First-principles data

AlN₂Sc (P3m1) by DFT (PBEsol) → Hill shear modulus 61.84 GPa, Young's modulus E in the Hill approximation 164.6 GPa, elastic stiffness c11 270.6 GPa, elastic stiffness c12 127.2 GPa, elastic stiffness c13 133.1 GPa
rhombohedral Sb (R-3m) by PET-OMAD-S (machine-learned potential) → Hill shear modulus 25.07 GPa, Young's modulus E in the Hill approximation 61.80 GPa, elastic stiffness c11 82.67 GPa, elastic stiffness c12 25.00 GPa, elastic stiffness c13 23.49 GPa, elastic stiffness c33 48.49 GPa [experiment: shear modulus = 19.6 GPa (A7), Young's modulus = 80 GPa (293 K), C11 = 99.4 GPa (295 K, quoted from Pace et al.), C12 = 34.5 GPa (single crystal, 295 K), C13 = 26.13 GPa (single crystal, 298 K), C33 = 45 GPa (single crystal, 295 K)]
BaF₄Sr (P4/mmm) by DFT (PBEsol) → Hill shear modulus 29.51 GPa, Young's modulus E in the Hill approximation 77.26 GPa, highest zone-center phonon frequency of the computed cell 342.2 cm⁻¹, formation energy referenced to the Fm3̄m phases of SrF₂ and BaF₂ 13.43 meV atom⁻¹, Hill-averaged Poisson ratio 0.309, polycrystalline P-wave velocity 4.745 km s⁻¹
SnZrSe4 (I-4) by PET-OMAD-S (machine-learned potential) → Hill shear modulus 4.13 GPa, Young's modulus E in the Hill approximation 11.01 GPa, elastic stiffness c11 13.79 GPa, elastic stiffness c12 8.31 GPa, elastic stiffness c13 15.20 GPa, elastic stiffness c33 24.56 GPa
TaMo (Pm-3m) by PET-OMAD-S (machine-learned potential) → Hill shear modulus 53.22 GPa, Young's modulus E in the Hill approximation 147.5 GPa, highest zone-center phonon frequency of the computed cell 226.3 cm⁻¹, ΔH_mix from the Im3̄m end members Mo and Ta -171.0 meV atom⁻¹, Hill-averaged Poisson ratio 0.386, polycrystalline P-wave velocity 4.503 km s⁻¹
BeMoO₄ (beryllium molybdate) (F4̄3m) by r2SCAN meta-GGA → Hill shear modulus 28.73 GPa, Young's modulus E in the Hill approximation 77.56 GPa, Hill-averaged Poisson ratio 0.350, polycrystalline P-wave velocity 7.244 km s⁻¹, polycrystalline shear wave velocity 3.483 km s⁻¹
CsNbF₆ (cesium hexafluoroniobate) (R3̄) by DFT (PBEsol) → Hill shear modulus 6.80 GPa, Young's modulus E in the Hill approximation 16.66 GPa, elastic stiffness c11 23.13 GPa, elastic stiffness c12 3.57 GPa, elastic stiffness c13 2.91 GPa
H₃INa₄ (Pm3̄m) by PET-OMAD-S (machine-learned potential) → Hill shear modulus 11.64 GPa, Young's modulus E in the Hill approximation 28.52 GPa, highest zone-center phonon frequency of the computed cell 489.3 cm⁻¹, Hill-averaged Poisson ratio 0.226, polycrystalline P-wave velocity 3.993 km s⁻¹, polycrystalline shear wave velocity 2.377 km s⁻¹
zinc-blende GaN (F-43m) by PET-OMAD-S (machine-learned potential) → Hill shear modulus 100.1 GPa, Young's modulus E in the Hill approximation 253.2 GPa, elastic stiffness c11 260.9 GPa, elastic stiffness c12 138.8 GPa, elastic stiffness c44 139.5 GPa, highest zone-center phonon frequency of the computed cell 655.8 cm⁻¹ [experiment: C11 = 285 GPa (4.7 K, picosecond acoustics); GaN (F-43m): Young's modulus = 293 GPa (film, Berkovich nanoindentation), C12 = 149 GPa (film, 515 nm, 295 K, surface Brillouin scattering), C44 = 157.7 GPa (film, 515 nm, 295 K, surface Brillouin scattering); GaN (P63mc): shear modulus = 123 GPa (isotropic average of measured elastic constants)]
GaAlN2 (P4/mmm), -1.2% biaxial strain in the (001) plane by DFT (PBEsol) → Hill shear modulus 194.4 GPa, Young's modulus E in the Hill approximation 467.9 GPa, elastic stiffness c11 601.7 GPa, elastic stiffness c12 52.68 GPa, elastic stiffness c13 173.3 GPa
zinc-blende GeSi by DFT (PBEsol) → Hill shear modulus 57.67 GPa, Young's modulus E in the Hill approximation 139.9 GPa, elastic stiffness c11 138.6 GPa, elastic stiffness c12 52.51 GPa, elastic stiffness c44 70.14 GPa, highest zone-center phonon frequency of the computed cell 406.6 cm⁻¹
Ni₃Sn₂Te₂ (R3̄m) by PET-MAD-S 1.6 (machine-learned potential) → Hill shear modulus 25.63 GPa, Young's modulus E in the Hill approximation 68.37 GPa, elastic stiffness c11 103.2 GPa, elastic stiffness c12 54.75 GPa, elastic stiffness c13 57.87 GPa, elastic stiffness c33 77.20 GPa
altaite (lead telluride) by PET-OMAD-S (machine-learned potential) → Hill shear modulus 19.82 GPa, Young's modulus E in the Hill approximation 50.95 GPa, elastic stiffness c11 114.9 GPa, elastic stiffness c12 1.93 GPa, elastic stiffness c44 8.03 GPa, Hill-averaged Poisson ratio 0.285 [experiment: shear modulus = 22 GPa (cubic, polycrystal, 293 K, isotropic average from single-crystal data), Young's modulus = 56.9 GPa, C11 = 107.2 GPa (302 K, ultrasonic pulse-echo), C12 = 7.7 GPa (single crystal, 298 K, adiabatic), C44 = 13.43 GPa (single crystal, 303.2 K), Poisson's ratio = 0.26]
wurtzite silicon carbide, +1.6% equibiaxial strain in (112̄0) by DFT (PBEsol) → Hill shear modulus 180.1 GPa, Young's modulus E in the Hill approximation 415.6 GPa, strain energy 8.702 meV atom⁻¹, avg. in-plane stress (+ = tension) 8.492 GPa, Hill-averaged Poisson ratio 0.154 [experiment: unstrained SiC (phase not stated): Poisson's ratio = 0.19 (298 K); unstrained SiC (α, P63mc): shear modulus = 191 GPa (polycrystal, dynamic resonance), Young's modulus = 480 GPa (ceramic, hot-pressed)]
AlCWZr (P6̄m2) by PET-OMAD-S (machine-learned potential) → Hill shear modulus 99.79 GPa, Young's modulus E in the Hill approximation 248.1 GPa, elastic stiffness c11 278.7 GPa, elastic stiffness c12 88.90 GPa, elastic stiffness c13 112.0 GPa, elastic stiffness c33 266.6 GPa
B3 beryllium selenide by PET-OMAD-S (machine-learned potential) → Hill shear modulus 51.30 GPa, Young's modulus E in the Hill approximation 125.6 GPa, elastic stiffness c11 124.1 GPa, elastic stiffness c12 51.63 GPa, elastic stiffness c44 64.74 GPa, highest zone-center phonon frequency of the computed cell 602.1 cm⁻¹
LaPb₃ (Pm3̄m) by DFT (PBEsol) → Hill shear modulus 25.00 GPa, Young's modulus E in the Hill approximation 65.20 GPa, elastic stiffness c11 78.07 GPa, elastic stiffness c12 44.15 GPa, elastic stiffness c44 32.43 GPa, Hill-averaged Poisson ratio 0.304
rock-salt cadmium oxide by DFT (PBEsol) → Hill shear modulus 49.02 GPa, Young's modulus E in the Hill approximation 132.3 GPa, elastic stiffness c11 217.2 GPa, elastic stiffness c12 110.6 GPa, elastic stiffness c44 46.37 GPa, Hill-averaged Poisson ratio 0.349
Al₅RhW₂ (P4/mmm) by PET-OMat-S (machine-learned potential) → Hill shear modulus 67.99 GPa, Young's modulus E in the Hill approximation 178.4 GPa, elastic stiffness c11 226.8 GPa, elastic stiffness c12 157.1 GPa, elastic stiffness c13 98.06 GPa, elastic stiffness c33 265.9 GPa
antifluorite sodium sulfide, pressure: 1.5 GPa by DFT (PBEsol) → Hill shear modulus 19.29 GPa, Young's modulus E in the Hill approximation 49.06 GPa, elastic stiffness c11 61.83 GPa, elastic stiffness c12 22.76 GPa, elastic stiffness c44 19.13 GPa [experiment: Na2S (antifluorite, Fm-3m) at ambient pressure: C11 = 81.4 GPa, C12 = 33.4 GPa, C44 = 21.3 GPa]
Al (aluminum) by DFT (PBEsol) (remark: doubtful) → Hill shear modulus 29.74 GPa, Young's modulus E in the Hill approximation 79.54 GPa, Hill-averaged Poisson ratio 0.337, polycrystalline P-wave velocity 6.627 km s⁻¹, polycrystalline shear wave velocity 3.283 km s⁻¹, Debye temperature derived from elastic moduli 433.2 K [experiment: shear modulus = 26.1 GPa, Young's modulus = 69 GPa (293 K), Poisson's ratio = 0.33 (fcc), longitudinal speed of sound = 6.4 km/s (isotropic material), transverse speed of sound = 3109 m/s, or 3.109 km/s (polycrystal), Debye temperature = 420 K (approximate value)]
Ni₄Sn₄Ti₃Zr (P4̄3m) by DFT (PBE) → Hill shear modulus 69.64 GPa, Young's modulus E in the Hill approximation 176.1 GPa, highest zone-center phonon frequency of the computed cell 251.7 cm⁻¹, Hill-averaged Poisson ratio 0.265, polycrystalline P-wave velocity 5.470 km s⁻¹, polycrystalline shear wave velocity 3.095 km s⁻¹ [experiment: Ti0.75Zr0.25NiSn (alloy, half-Heusler, F-43m): shear modulus = 70.2 GPa (isotropic polycrystal, printed as c44, RUS), Young's modulus = 178.2 GPa (polycrystal, hot-pressed, RUS), Poisson's ratio = 0.268 (polycrystal, RUS)]
Ag₃Ni (P6̄m2) by PET-OMat-S (machine-learned potential) → Hill shear modulus 33.35 GPa, Young's modulus E in the Hill approximation 90.51 GPa, elastic stiffness c11 157.2 GPa, elastic stiffness c12 95.05 GPa, elastic stiffness c13 68.58 GPa, elastic stiffness c33 172.1 GPa
Si₃Sn (P4̄m2) by DFT (PBEsol) → Hill shear modulus 46.05 GPa, Young's modulus E in the Hill approximation 115.0 GPa, elastic stiffness c11 143.8 GPa, elastic stiffness c12 30.91 GPa, elastic stiffness c13 53.26 GPa, elastic stiffness c33 122.6 GPa